[GGA-PBEsol] GeBi2Te4, sheet, +1% biaxial strain in its plane (remark: doubtful): electron affinity (EA) = 4.99 eV
[GGA-PBEsol] SnZrHfPb3O9 (P3m1): average electron effective mass = 0.35 m_0
[MACE-MPA-0 (machine-learned potential)] L12 Ni3Cu, at 2 GPa (remark: without LO-TO splitting): highest optical phonon frequency at Γ = 269 cm⁻¹
[GGA-PBE] TlAuK2I6 (P4/mmm): ρ = 4.661 g/cc, ⟨dNN⟩ = 3.135 Å, cell parameter a = 6.073 Å, c-axis lattice parameter = 11.99 Å, avg. NN distance at the Tl site (6 neighbors) = 3.104 Å
[GGA-PBEsol] zinc-blende cadmium monosulfide: cell volume per atom = 24.7 A^3/atom; vs experiment: volume = 24.81 Å³/atom (diffraction)
[PET-MAD-S 1.6 (machine-learned potential)] Mo3W2Nb (C2/m), -1.6% biaxial strain in the (010) plane: cell volume per atom = 15.8 A^3/atom
[GGA-PBEsol] NbTaN2 (Pmm2): cell parameter a = 2.863 Å, unit-cell parameter b = 2.929 Å, c-axis lattice parameter = 5.071 Å, ρ = 11.79 g/cc, ⟨dNN⟩ = 2.208 Å, smallest first-neighbour distance of nitrogen = 2.201 Å
[GW (G₀W₀@PBE)] Hf2ZrS3Se3 (P3m1): calculated min. direct gap = 1.855 eV
[MACE-MPA-0 (machine-learned potential)] Ta2LiNaO6 (R3): G_VRH = 70.68 GPa, Hill-averaged Young's modulus = 172.7 GPa, elastic constant C11 = 200.6 GPa, elastic constant C12 = 41.06 GPa, elastic constant C13 = 60.78 GPa, elastic constant C33 = 206.3 GPa
[HSE06@PBE] SnSe (stannous selenide) (Cmcm), -0.5% uniaxial strain along [100]: calculated min. direct gap = 0.763 eV; vs experiment: unstrained SnSe (orthorhombic layered Pmcn, Pnma): smallest direct gap = 1.05 eV (300 K, polarised white-light reflection/transmission)
[GGA-PBE] SnSiO4 (C222_1), +1.6% uniaxial strain along [100]: calculated energy gap = 2.93 eV
[PET-OMat-S (machine-learned potential)] Pd7Pt7Li2 (C2), +1.5% biaxial strain in the (001) plane: E(ε) − E(0) = 5.834 meV/atom, ⟨σ∥⟩ (tension positive) = 4.031 GPa
[DFT-LDA] rock-salt strontium monoselenide: average electron effective mass = 0.38 m_0
[SevenNet-0 (machine-learned potential)] CrNb2Hf2N5 (R3m) (remark: without LO-TO splitting): highest optical phonon frequency at Γ = 597 cm⁻¹
[MACE-MPA-0 (machine-learned potential)] HfCaAs2 (R-3m), +0.5% biaxial strain in the (0001) plane: E(ε) − E(0) = 0.480 meV/atom, ⟨σ∥⟩ (tension positive) = 0.667 GPa
[PET-OMat-S (machine-learned potential)] ZrAgGe (I4/mmm): lowest zone-center optical phonon frequency (negative if imaginary) = 75.90 cm⁻¹